{"compound": "Mg1 S2 Se2 Zn3", "space_group": "R3m", "system": "ε_[0001] = -0.5%, uniaxial", "method": "BEEF-vdW", "energy relative to the unstrained cell [meV/atom]": 0.194, "uniaxial stress, positive in tension [GPa]": -0.462}
{"compound": "Li1 Na1 S1", "space_group": "F-43m", "method": "r²SCAN", "mean electron effective mass [electron masses]": 0.37}
{"compound": "Al3 Nb1 Ti2", "space_group": "Cmmm", "method": "HSE", "formation energy [eV per atom]": -0.4}
{"compound": "Ag8 Co1 Cu1", "space_group": "Cmmm", "system": "lattice fixed to that of CoCuPt8", "method": "HSEsol", "net magnetic moment [μB per atom]": 0.2}
{"compound": "Ag1 Sc1 Sn1", "space_group": "Amm2", "method": "SOGGA", "volume [Å³ per atom]": 20, "lab value": "Ag1 Sc1 Sn1 (P-62m): volume = 20.94 Å³/atom (293 K, diffraction)"}
{"compound": "Mg3BN3 (magnesium boronitride)", "space_group": "P4/mmm", "system": "(001) in-plane biaxial strain of -1%", "method": "PET-MAD-S 1.6 (machine-learned potential)", "mean lattice thermal conductivity at 300 K [W/(m K)]": 19.38, "lattice thermal conductivity across the c axis at 300 K [W/(m K)]": 22.61, "lattice thermal conductivity along the c axis at 300 K [W/(m K)]": 12.92, "mean lattice thermal conductivity at 300 K with a single isotope of each element [W/(m K)]": 20.23}
{"compound": "orthorhombic MgSiN2", "space_group": "Pna21", "system": "+1.6% biaxial strain in the (001) plane", "method": "HSE", "computed smallest direct gap [eV]": 5.703, "lab value": "MgSiN2 (Pna21): smallest direct gap = 6.35 eV (film, optical transmittance)"}
{"compound": "C1 N1 Nb1 Zr1", "space_group": "R3m", "method": "GGA-PBEsol", "volume [Å³ per atom]": 11}
{"compound": "Ga5 N3 P1 Sb1", "space_group": "Imm2", "method": "PET-OMat-S (machine-learned potential)", "remark": "doubtful: it relaxed to a cell whose proportions differ from the given one's by over 8%; without LO-TO splitting", "highest zone-center phonon frequency [cm⁻¹]": 535}
{"compound": "Pb2 Se1 Sn2 Te3", "space_group": "R3m", "method": "MACE-MPA-0 (machine-learned potential)", "shear modulus (Hill average) [GPa]": 15.23, "Young's modulus (Hill average) [GPa]": 39.43, "elastic constant C11 [GPa]": 58.21, "elastic constant C12 [GPa]": 21.87, "elastic constant C13 [GPa]": 23.51, "elastic constant C33 [GPa]": 38.88}
{"compound": "Ge1 O4 Ti1", "space_group": "I-4m2", "system": "(001) in-plane biaxial strain of -1%", "method": "r²SCAN", "lowest optical phonon at the zone centre (negative if imaginary) [cm⁻¹]": 200.5, "mean lattice thermal conductivity at 300 K [W/(m K)]": 22.32, "lattice thermal conductivity across the c axis at 300 K [W/(m K)]": 25.18, "lattice thermal conductivity along the c axis at 300 K [W/(m K)]": 16.60, "mean lattice thermal conductivity at 300 K with a single isotope of each element [W/(m K)]": 22.71}
{"compound": "Al3 Cu2", "space_group": "P-3m1", "system": "+1.2% [11-20]/[0001] shear strain", "method": "r2SCAN+D3(BJ)", "density of states within about 0.2 eV of the Fermi level [states/eV per atom]": 0.211}
{"compound": "C3 Nb2 Ta2", "space_group": "R3m", "method": "optPBE-vdW", "density of states within about 0.2 eV of the Fermi level [states/eV per atom]": 0.358}
{"compound": "L21 VNi2Al", "method": "GGA-PBEsol", "formation energy [eV per atom]": -0.4}
{"compound": "Au2 Mo1 Pt2", "space_group": "P-3m1", "system": "ε_[1-100] = -1%, uniaxial", "method": "r²SCAN", "mean transverse strain [%]": 0.435}
{"compound": "Al4 As3 B1 N1 P1", "space_group": "Cm", "method": "PET-MAD-S 1.6 (machine-learned potential)", "formation energy [eV per atom]": -0.3}